First-principles data

crystal & space group & case & lab value & method & result \\
\hline
Nb₂CO & P6̄m2 & +4.5% shear, axes [112̄0] and [11̄00] & - & WC & D(E) averaged from about 0.2 eV below to about 0.2 eV above EF 0.109 states/eV per atom \\
rock-salt GeC & - & - & - & PBEsol+D3(BJ) & D(E) averaged from about 0.2 eV below to about 0.2 eV above EF 0.416 states/eV per atom; ⟨vF⟩ 7.159 10⁵ m/s \\
NbWTe₄ & P6̄m2 & - & - & DFT-PBE & D(E) averaged from about 0.2 eV below to about 0.2 eV above EF 0.538 states/eV per atom \\
NbWS3Se & P3m1 & - & - & GFN1-xTB (tight binding) & D(E) averaged from about 0.2 eV below to about 0.2 eV above EF 0.744 states/eV per atom; Hill-averaged shear modulus GH 19.52 GPa; VRH-averaged elastic modulus E 52.25 GPa; elastic constant C11 133.7 GPa; elastic constant C12 39.98 GPa; elastic constant C13 15.14 GPa \\
Au2AgSn & P-6m2 & +2% biaxial strain in the (0001) plane & - & DFT (LDA) & D(E) averaged from about 0.2 eV below to about 0.2 eV above EF 0.434 states/eV per atom; energy difference ΔE with respect to the unstrained lattice 1.400 meV/atom; mean in-plane stress (negative in compression) 1.117 GPa \\
CoNiSi₂ & Pmm2 & - & - & DFT-r2SCAN & D(E) averaged from about 0.2 eV below to about 0.2 eV above EF 0.244 states/eV per atom; ⟨vF⟩ 5.180 10⁵ m/s; spin polarisation in the vicinity of the Fermi level -30.20 %; largest atomic spin magnetic moment 0.555 μB \\
TaWSe₄ & P6̄m2 & - & - & optB88-vdW & D(E) averaged from about 0.2 eV below to about 0.2 eV above EF 0.435 states/eV per atom \\
ZrAs & P6₃/mmc & initial structure: wurtzite & - & DFT-PBE & D(E) averaged from about 0.2 eV below to about 0.2 eV above EF 0.730 states/eV per atom; ⟨vF⟩ 4.249 10⁵ m/s; relative total energy (P63/mmc phase taken as zero) 312.1 meV/atom \\
SnGe₆Si & R3m & - & - & WC & D(E) averaged from about 0.2 eV below to about 0.2 eV above EF 0.031 states/eV per atom \\
BaCuPbO₄ & I4mm & (100) plane strained biaxially by +2.25%, remaining dimensions unchanged & - & DFT (LDA) & D(E) averaged from about 0.2 eV below to about 0.2 eV above EF 0.461 states/eV per atom \\
AuMnSb & P4/nmm & - & AuMnSb (F-43m): ordered moment = 4.2 μB (for Mn) & vdW-DF2 & D(E) averaged from about 0.2 eV below to about 0.2 eV above EF 0.490 states/eV per atom; spin polarisation in the vicinity of the Fermi level -9.83 %; largest atomic spin magnetic moment 3.596 μB \\
WHfSTe₃ & P3m1 & - & - & DFT-PBE & D(E) averaged from about 0.2 eV below to about 0.2 eV above EF 0.329 states/eV per atom \\